Computed values

HfPtAl in P6₃/mmc
functional: SevenNet-0 (machine-learned potential)
C44: 30.53 GPa
Poisson's ratio from the Hill-averaged bulk and shear moduli: 0.408
polycrystalline longitudinal elastic wave velocity v_l: 3.942 km s⁻¹
aggregate shear-wave velocity V_S: 1.557 km s⁻¹
elastic Debye temperature θ_D: 203.4 K

cuprous chromite in Cmcm, pressurized to 6 GPa
functional: r2SCAN
volume: 10.4 Å³/atom
experiment: CuCrO2 (R-3m) at ambient pressure: volume = 10.91 Å³/atom (diffraction)